yttrium scandium indium nitride YScInN3 (P3m1) by GGA-PBE (remark: without LO-TO splitting) => top optical phonon 573 cm-1
Al4TeSe2S (P3m1) by SevenNet-l3i5+D3(BJ) (machine-learned potential) (remark: without LO-TO splitting) => top optical phonon 516 cm-1
ordered AlP0.5As0.5 (R3m) by LDA (remark: without LO-TO splitting) => top optical phonon 445 cm-1
intermetallic AgCuSn (I4mm) by PET-OMAD-S (machine-learned potential) (remark: without LO-TO splitting) => top optical phonon 176 cm-1
copper selenide CuSe (P42/mmc) by MACE-MPA-0 (machine-learned potential) (remark: without LO-TO splitting) => top optical phonon 218 cm-1; vs observed: CuSe (hexagonal CuSe, P63/mmc): highest zone-centre phonon = 262 cm⁻¹ (powder, micro-Raman spectroscopy)
TiAsCl (P3m1), ε_biax = +1% in the (0001) plane, all other strains zero by PBE+D3(BJ) (remark: without LO-TO splitting) => top optical phonon 317 cm-1
zinc-blende GaSb (F-43m) by LDA (remark: without LO-TO splitting) => top optical phonon 229 cm-1; vs observed: highest zone-centre phonon = 226 cm⁻¹ (by Raman scattering, on a bulk sample)
LiNO3 (R-3c) by GGA-PBE (remark: without LO-TO splitting) => top optical phonon 1367 cm-1; vs observed: highest zone-centre phonon = 1385 cm⁻¹ (single crystal, polarized Raman spectroscopy)
ordered GeS0.6Te0.4 (R-3m) by SevenNet-l3i5 (machine-learned potential) (remark: without LO-TO splitting) => top optical phonon 258 cm-1
lanthanum lutetium oxide LaLuO3 (P3m1), -1.6% (0001) biaxial strain by GGA-PBEsol (remark: without LO-TO splitting) => top optical phonon 525 cm-1
intermetallic Cr3NiBi4 (P-3m1) by SevenNet-l3i5 (machine-learned potential) (remark: without LO-TO splitting) => top optical phonon 182 cm-1
intermetallic ZrCo2 (Fd-3m) by SevenNet-0 (machine-learned potential) (remark: without LO-TO splitting) => top optical phonon 236 cm-1
NaI (Fm-3m), -4.5% uniaxial strain along [111] by r²SCAN (remark: doubtful: differences from other cells or methods may come from unequal k-meshes, smearings or other settings; without LO-TO splitting) => top optical phonon 121 cm-1; vs observed: NaI (Fm-3m): highest zone-centre phonon = 115 cm⁻¹ (film, far-infrared transmission)
cesium strontium iron arsenide CsSrFe4As4 (C2/m) by SevenNet-l3i5 (machine-learned potential) (remark: without LO-TO splitting) => top optical phonon 280 cm-1
In2CS (R3m) by LDA (remark: without LO-TO splitting) => top optical phonon 547 cm-1
ZrSi5N8 (I-4) by GFN1-xTB (tight binding) (remark: without LO-TO splitting) => top optical phonon 839 cm-1